crystal & space group & system & theory & remark & result & experiment \\
\hline
PbTe & P63/mmc & - & r2SCAN & - & softest optical mode frequency at q = 0 (negative if unstable) -29.41 cm⁻¹ & - \\
Al2Se5 & I4/m & +1% biaxial strain parallel to (001) & PBEsol+D3(BJ)-ATM & doubtful: the k-points may have missed a band edge, or a crossing of bands & calculated band gap 1.68 eV & - \\
LaYO3 & P-6m2 & - & r2SCAN & - & lattice constant a 6.154 angstrom; lattice parameter c 3.148 angstrom; mass per unit volume 4.436 g cm⁻³; average nearest-neighbor distance 2.338 angstrom & - \\
Ti5Ru & Cmmm & +3% uniaxial strain along [100] & r2SCAN & without LO-TO splitting & ω_max(Γ) 255 cm⁻¹ & - \\
half-Heusler TiCoSb & F-43m & - & PBEsol & - & softest optical mode frequency at q = 0 (negative if unstable) 238.6 cm⁻¹; average lattice thermal conductivity at 300 K 24.65 W/(m K); isotropic average of the lattice thermal conductivity tensor at 300 K in the absence of isotopic disorder 25.23 W/(m K) & thermal conductivity 25 W/(m K) (half-Heusler, 323 K, undoped) \\
Sr2Ca2Zn2P2BiSb & Cm & - & HSE06 & - & formation energy per atom -0.97 eV per atom & - \\
SrGeP2O8 & C2/m & -1% uniaxial strain along [010] & mBEEF & - & calculated lowest direct band-gap energy E_dir 5.441 eV & - \\
Ta4Cu3 & P6/mmm & - & PBEsol & - & mean atomic volume 14.9 Å³/atom & - \\
Co3Ag2Ru3 & P3m1 & same cell size and shape as Co3Ag2Cu3 & LDA & doubtful & calculated band gap 0.00 eV & - \\
Ag2CuAsSe4 & I-4 & - & SevenNet-0 (machine-learned potential) & - & softest optical mode frequency at q = 0 (negative if unstable) 15.89 cm⁻¹ & - \\
La3ScO & Pm-3m & - & SevenNet-l3i5 (machine-learned potential) & - & mean atomic volume 26.4 Å³/atom & - \\
Al3Sn & Pm-3m & - & PET-OMAD-S (machine-learned potential) & - & formation energy per atom 0.12 eV per atom & - \\
MgNb2O6 & C2/m & - & HSE06 & - & softest optical mode frequency at q = 0 (negative if unstable) -113.4 cm⁻¹ & - \\
SbAsSSe2 & C2/m & - & SCAN+rVV10 & - & formation energy per atom -0.19 eV per atom & - \\
Cr3Bi2 & R-3m & - & LDA & - & formation energy per atom 0.40 eV per atom & - \\
RbLi2Sb & Fm-3m & - & PBEsol & - & softest optical mode frequency at q = 0 (negative if unstable) 92.24 cm⁻¹; average ε_∞ 8.699; polarization-averaged long-wavelength refractive index 2.949; Δn (n_e − n_o) 0.000 & - \\
SrCa2Ga3 & P4/mmm & - & PBEsol & doubtful & mean density of states in a window of roughly ±0.2 eV centred on E_F 0.566 states/eV per atom & - \\
MgHg3ZnTe5 & R3m & uniaxially strained by -2.4% along [11-20] & PBEsol & without LO-TO splitting & ω_max(Γ) 261 cm⁻¹ & - \\
F & Fmmm & under an applied pressure of 3 GPa & HSE06+D3 & doubtful: two programs disagree under rVV10 & lattice constant a 2.976 angstrom; unit-cell parameter b 4.869 angstrom; lattice parameter c 6.925 angstrom; mass per unit volume 2.515 g cm⁻³; average nearest-neighbor distance 1.387 angstrom; d_min(F–first shell) 1.387 angstrom & F2 (solid) at ambient pressure: density 1.9 g/cm³ \\
Tl2PtCl6 & Fm-3m & - & evGW0@r2SCAN & - & calculated band gap 4.02 eV & - \\
HgGaAlTeS2Se & P1 & - & PBEsol+D3(BJ) & - & mean atomic volume 24.0 Å³/atom & - \\
Mg3Y2Zr & P4/mmm & - & HISS+SOC & - & calculated band gap 0.00 eV & - \\
Na2Ba & P63/mmc & - & LDA & - & mean atomic volume 40.2 Å³/atom & volume 47.33 Å³/atom (diffraction) \\
InGa2Al2As5 & I-4m2 & - & r2SCAN & - & harmonic average of the effective mass of holes over crystal directions 0.179 m_0 & - \\
Pb4S3Te & R3m & - & r2SCAN & - & formation energy per atom -0.47 eV per atom & - \\
Cs2NaAlCl6 & Fm-3m & - & r2SCAN+D3(BJ) & - & calculated band gap 4.91 eV & - \\
HfCu2Al & P63/mmc & - & r2SCAN & - & ρ(300 K) 21.5 μΩ cm & - \\
MgHgTe2 & I-42d & under an applied pressure of 3 GPa & AM05 & - & mean atomic volume 32.2 Å³/atom & - \\
Cu2CdPbS2Se2 & C2 & - & PET-MAD-S 1.6 (machine-learned potential) & - & softest optical mode frequency at q = 0 (negative if unstable) 57.12 cm⁻¹ & - \\
CsAuS2 & P4/mbm & - & BEEF-vdW & - & mean atomic volume 31.3 Å³/atom & - \\
PtZnAgSb & F-43m & - & LAK & doubtful: it includes the strain energy of another functional's geometry & formation energy per atom 0.11 eV per atom & - \\
Ru2RhNi & P2/m & - & PBEsol & - & K_0 301 GPa & - \\